DFT results

C10H12N2 (space group No. 9), under 1.5 GPa pressure by evGW@r²SCAN -> calculated min. direct gap 5.604 eV
SrHgGeSe4 (space group Ama2) by DD-RSH-CAM -> calculated min. direct gap 2.377 eV [observed: band gap 2.42 eV (powder)]
Cu1 O1 S1 Sc1 (space group No. 166) by hybrid DFT (HSE06) -> calculated min. direct gap 2.692 eV
bismuth oxyfluoride (BiOF) (space group No. 166) by optB88-vdW -> calculated min. direct gap 3.266 eV [observed: BiOF (P4/nmm): band gap 3.6 eV (approximate value)]
sulfur (S) (space group No. 15), under 3 GPa pressure by HSE06+D3 -> calculated min. direct gap 2.654 eV
yttrium heptatantalate (YTa7O19) (space group No. 188), ε_biax = +1.5% in the (0001) plane, all other strains zero by r²SCAN+rVV10 -> calculated min. direct gap 3.711 eV
O10 S1 Se1 Sn2 (space group No. 5), under 1.5 GPa pressure by hybrid DFT (HSE06) -> calculated min. direct gap 4.387 eV
C6H4BrNO (space group No. 4) by HSE06+D3 (remark: doubtful: it relaxed to a cell whose proportions differ from the given one's by over 8%) -> calculated min. direct gap 2.572 eV
radium strontium cadmium arsenide RaSr2Cd6As6 (space group No. 162) by DFT-PBEsol (remark: doubtful: the gap is so narrow that the bands may be crossed or inverted) -> calculated min. direct gap 0.115 eV
C6H11NO2 (space group No. 33), under 4 GPa pressure by HSE06+D3 (remark: doubtful: the cell isn't fully relaxed) -> calculated min. direct gap 6.475 eV, harmonic mean of the directional hole effective masses 1.664 m_0
Br1 I2 Pt1 (space group No. 15), ε_biax = -2% in the (001) plane by hybrid DFT (HSE06) -> calculated min. direct gap 1.054 eV
F2 O3 Te2 (space group No. 2), +3.6% uniaxial deformation along [100] by rev-vdW-DF2 -> calculated min. direct gap 3.247 eV